Compound	Space group	System	Method	Remark	Result	measured
CdO (cadmium oxide)	Pmmn, No. 59	v_{Cd}[0] center (site 1 of 2), 24-atom host supercell	LDA	-	net spin moment of the cell 2 μB; largest spin moment on one atom 0.544 μB	-
V-Pd-Cu compound VPd4Cu3	Pmma, No. 51	neutral vanadium antisite on the Pd site (site 1 of 2), vs. pure elements, 32 atoms/cell	r2SCAN	doubtful: the cells may be in different spin or electronic states, so their differences needn't come from the stated change	defect formation energy 0.20 eV	-
Ba-Sr-Mg compound BaSrMg4	F-43m, No. 216	Ba_{i}[0] center, vs. pure elements, 24 atoms/cell	vdW-DF-cx	doubtful: it includes the strain energy of another functional's geometry	defect formation energy 2.14 eV	-
Y-Hf-Ni-Al compound YHfNi2Al4	Amm2, No. 38	-	AM05	-	theoretical band gap 0.00 eV	-
cubic Laves phase TiCo2	-	Ga_{Co} center, 25% Ga-doped	r2SCAN	-	lattice constant a 6.710 Å; mean distance from the doped site to its 6 nearest neighbours 2.339 Å; change in volume per atom 5.988 %	-
Pb5HgTe6 (lead mercury telluride)	C2/m, No. 12	v_{Te}[0] center (site 2 of 2), vs. pure elements, 36 atoms/cell	SevenNet-0 (machine-learned potential)	doubtful: the cell's symmetry or starting geometry may have kept it from a lower structure	defect formation energy 0.87 eV	-
In2SeS	P63mc, No. 186	2D sheet, 2L	HISS	-	theoretical band gap 2.42 eV	-
HfSn2S2Se4	-	sheet	SCAN+rVV10	-	ionization potential 6.22 eV	-
B2 VTc	-	-	LDA	-	density of states within about 0.2 eV of the Fermi level 0.428 states/eV per atom; mean Fermi velocity 5.800 10⁵ m/s	-
MgTiO3 (magnesium titanium oxide)	P-1, No. 2	-	HSE06	-	volume 14.2 Å³ per atom	MgTiO3 (R-3): volume = 10.25 Å³/atom (diffraction)
CoGaSn	Ima2	-	AM05	doubtful: it includes the strain energy of another functional's geometry	energy of formation -0.19 eV per atom	-
Ti-Pt-Au compound TiPtAu	P4/nmm, No. 129	(110)-oriented surface, 9.5-Å-thick slab	TM	doubtful	density of states within about 0.2 eV of the Fermi level 0.610 states/eV per atom	-
Rh-Co compound RhCo	P4/mmm, No. 123	-	PBEsol+SOC	-	net moment 1.07 μB per atom	-
K2TiBr4I2	C2/m	(001) surface, 6.2 Å film	PBEsol	-	electron affinity 4.74 eV	-
M-type GdTaO4	C2/c	Re substituting for Ta, 25% Re	PBEsol	-	net spin moment of the cell 30 μB; largest spin moment on one atom 6.892 μB	-
GeS2	Fdd2	Bi substituting for Ge (site 1 of 2), 1 in 12	HSE06	doubtful: it includes the strain energy of another functional's geometry	substitution energy 1.91 eV	-
AuSn2Sb (gold tin antimonide)	R-3m, No. 166	(11-20)-oriented surface, 8.4-Å-thick slab	HISS	doubtful: it includes the strain energy of another functional's geometry	surface energy 0.49 J/m²	-
CaAl4O7	C2/c	Hf substituting for Ca, 1 in 4	PBEsol	doubtful	net spin moment of the cell 0.464 μB; largest spin moment on one atom 0.254 μB	-
LaZrNbN3 (lanthanum zirconium niobium nitride)	P21/m, No. 11	-	r2SCAN	-	energy of formation -1.62 eV per atom	-
HgZn7S8 (mercury zinc sulfide)	P3m1, No. 156	Hg_{Zn}[0] center (site 4 of 7), vs. pure elements, 48 atoms/cell	PET-OMAD-S+D3(BJ) (machine-learned potential)	-	defect formation energy 1.37 eV	-
FeSbO4	Cmmm, No. 65	-	r2SCAN	-	elastic Debye temperature 606.6 K	-
LiLuF4 (lithium lutetium fluoride)	I41/a, No. 88	(101)-oriented surface, 9.2-Å-thick slab	r2SCAN	doubtful: the cell's symmetry or starting geometry may have kept it from a lower structure	surface energy 1.16 J/m²	-
In2AlPAs2	P3m1, No. 156	v_{P}[0] center (next to 3 Al and 1 In), 48-atom host supercell	AM05	doubtful: the moment doesn't fit the electron count, so bands are partly filled on this k-mesh	theoretical gap between filled and empty levels 0.000 eV	-
ZrTiSnS6 (zirconium titanium tin sulfide)	-	Sn_{Ti}[0] center in a sheet, 36-atom host supercell	PBEsol	-	electron affinity 5.83 eV	-
Ta-Nb-Mo compound TaNb2Mo5	I4/mmm, No. 139	(100)-oriented surface, 11.2-Å-thick slab	r2SCAN	-	surface energy 2.87 J/m²	-
CaIrAl4Si2 (calcium iridium aluminum silicide)	P4/mmm, No. 123	Ta_{Ca} center, 1/4 substitution	r2SCAN	-	lattice constant a 4.081 Å; lattice constant c 8.406 Å; mean distance from the doped site to its 16 nearest neighbours 3.225 Å; change in volume per atom -2.538 %	-
Sc-Ni-Ga compound Sc6NiGa2	P-62m, No. 189	v_{Ga}[0] center, 27-atom host supercell	r2SCAN	doubtful	density of states within about 0.4 eV of the Fermi level 0.766 states/eV per atom; spin polarisation near the Fermi level 35.41 %; net spin moment of the cell 10.66 μB; largest spin moment on one atom 0.485 μB	-
Ti-Nb-Mn compound Ti2NbMn3	P4/mmm, No. 123	-	r2SCAN	-	lattice constant a 3.000 Å; lattice constant c 8.953 Å; density 7.284 g/cm³; mean distance to the nearest neighbour 2.588 Å; mean distance from Ti to its 14 nearest neighbours 2.761 Å	-
Sc3O (scandium oxide)	P6322, No. 182	-	PBEsol	-	theoretical band gap 0.00 eV	-
Ba4ZnAl	P4/mmm	-	r2SCAN+rVV10+SOC	-	density of states within about 0.4 eV of the Fermi level 0.877 states/eV per atom	-
TlCdFBr2	P21/m, No. 11	2D sheet, 2L	HSE06	-	theoretical smallest direct gap 4.256 eV	-
InGaWO6 (indium gallium tungsten oxide)	P-421m, No. 113	(100)-oriented surface, 7.0-Å-thick slab	HISS+SOC	doubtful: the cells may differ in a second way, such as a distortion that only some of them made, so their differences needn't come from the stated change	ionization potential 9.49 eV	-